Within SevenNet-l3i5+D3(BJ) (machine-learned potential), K2Ag2TiSe4 in C222 is found to have a cell volume per atom of 26.5 Å3/atom.

Zn2SiO4 in I-42d was studied in r2SCAN, where its cell volume per atom equals 11.4 Å3/atom. In the lab, Zn2SiO4 (R-3) shows a volume of 12.52 Å³/atom (diffraction).

TiNi4 in R-3m, no. 166 was studied in PBEsol+SOC (remark: doubtful), where its magnetic moment equals 0.27 μB per atom.

Within PBEsol, Ba2SrTi3O9 in Pm is found to have a conduction-band effective mass of 0.64 m₀.

CoPd2Pt4 in R3m, no. 160 was studied in PBEsol, where its magnetic moment equals 0.40 μB per atom.

Ti3Co5Al4 in Pmm2, no. 25 (+1.5% isotropic strain within the (010) plane) was studied in r2SCAN (remark: doubtful), where its DOS within ~0.4 eV of E_F equals 0.565 states/eV per atom, its DOS spin polarization near E_F equals -2.12 % and its largest local spin magnetic moment μ_spin equals 1.131 μ_B.

Within PBEsol, ScInAl2N4 in P3m1, no. 156 (-3% axial strain in the [0001] direction) is found to have a cell volume per atom of 12.5 Å3/atom.

Within rev-vdW-DF2, Mg2Ge5ZnO8 in P4mm, no. 99 is found to have a formation enthalpy of -1.49 eV/atom.

Within HSE06, bismuth phosphate (BiPO4) in I41/a, no. 88 is found to have a calculated band gap of 5.10 eV. In the lab, BiPO4 (P21/c) shows a band gap of 3.92 eV (powder, diffuse reflectance).

Within HSE06, delafossite YCuO2 in R-3m (+3% biaxial strain in the (0001) plane) is found to have a cell volume per atom of 16.0 Å3/atom.

Pb2ZnSnS4 in R-3m was studied in LDA, where its cell volume per atom equals 21.7 Å3/atom.

Within PBEsol, Pd5Pt in P-62m is found to have a cell volume per atom of 14.7 Å3/atom.

Ti4PtNiAl6 in Imm2 (+1% biaxial strain in the (001) plane, other dimensions held) was studied in MACE-MPA-0 (machine-learned potential), where its E_strained − E_unstrained equals 2.758 meV per atom and its mean biaxial stress (tension positive) equals 2.818 GPa.

Within r2SCAN+D3(BJ)-ATM, PtCu3Al in Imm2 (+2.25% shear strain between [001] and [100]) is found to have a DOS within ~0.2 eV of E_F of 0.296 states/eV per atom.

InGaAl6As8 in Cm, no. 8 was studied in HSE06, where its cell volume per atom equals 23.5 Å3/atom.

Within HISS, Mn2GeBr6 in C2/m is found to have a magnetic moment of 1.11 μB per atom.

Within r2SCAN-L, Ti2PtSe6 in C2/m (at 4.5 GPa) is found to have a calculated band gap of 0.00 eV.

GeCl3 in R-3 was studied in evGW0@r2SCAN, where its strong optical absorption onset E_onset at 10 μm⁻¹ equals 7.132 eV and its k at 589 nm equals 0.000.

Within r2SCAN+D3(BJ), SnPt2S3Se3 in P3m1 is found to have an arithmetic mean of the Voigt and Reuss shear moduli of 28.67 GPa, a VRH-averaged elastic modulus E of 70.94 GPa, a C11 of 171.8 GPa, a C12 of 48.17 GPa and a C13 of 21.75 GPa.

Within GLLB-SC, Li2HgGeS2Se2 in Fmm2 (-2% biaxial strain in the (001) plane) is found to have a conduction-band effective mass of 0.21 m₀.

LuCu2Ni2In in P-4m2, no. 115 was studied in PET-OMat-S (machine-learned potential), where its C44 equals 61.49 GPa, its Hill-averaged Poisson ratio equals 0.312, its isotropic aggregate V_P equals 4.319 km s⁻¹, its transverse sound velocity v_t of the polycrystalline aggregate equals 2.258 km s⁻¹ and its Debye temperature Θ_D from the average sound velocity equals 306.8 K.

Within BEEF-vdW, Pd6PtGe4 in P3m1 (on the lattice of Ni6PtGe4) is found to have a DOS within ~0.4 eV of E_F of 0.345 states/eV per atom.

Pb3Sn2SSe4 in R3m (-4.5% biaxial strain in the (0001) plane, other dimensions held) was studied in r2SCAN, where its E_strained − E_unstrained equals 46.40 meV per atom and its mean biaxial stress (tension positive) equals -6.392 GPa.

Within PBEsol, Co2Pt2Ni3 in C2/m, no. 12 (+2.4% axial strain in the [010] direction) is found to have a magnetic moment of 0.90 μB per atom.

Within MACE-MPA-0 (machine-learned potential), Ti3Sn in Pm-3m, no. 221 is found to have an arithmetic mean of the Voigt and Reuss shear moduli of 38.54 GPa, a VRH-averaged elastic modulus E of 103.9 GPa, a C11 of 130.8 GPa, a C12 of 105.5 GPa, a C44 of 77.71 GPa and a Hill-averaged Poisson ratio of 0.348.

Within PBEsol, PdPtB in Cm, no. 8 is found to have a DOS within ~0.4 eV of E_F of 0.270 states/eV per atom, an arithmetic mean of the Voigt and Reuss shear moduli of 47.49 GPa, a VRH-averaged elastic modulus E of 133.0 GPa, a highest Γ-point phonon frequency of the simulation cell of 665.3 cm⁻¹, an energy relative to the Pmn21 ordering of 1.093 meV per atom and a Hill-averaged Poisson ratio of 0.400.

Within vdW-DF-cx, Hf4TiS4Se6 in P3m1, no. 156 (remark: doubtful: it includes the strain energy of another functional's geometry) is found to have a formation enthalpy of -1.52 eV/atom.

Within PBEsol, Ti2NbMn3 in P4/mmm (remark: doubtful: two programs disagree under PBEsol) is found to have a refractive index at 589 nm of 4.739 and a k at 589 nm of 4.158.

LuGeSi in Cmcm, no. 63 (keeping the YGeSi lattice) was studied in MACE-MPA-0 (machine-learned potential), where its incompressibility equals 59 GPa.

Within PET-MAD-S 1.6 (machine-learned potential), BaSr3Pd in I4mm, no. 107 is found to have an incompressibility of 14 GPa.

Ca4Bi2O in I4/mmm, no. 139 (+4.5% biaxial strain in (100), no Poisson relaxation) was studied in PBEsol, where its conduction-band effective mass equals 0.22 m₀.

Within PBEsol, ScMnSe3 in Pnma, no. 62 is found to have a magnetic moment of 0.80 μB per atom.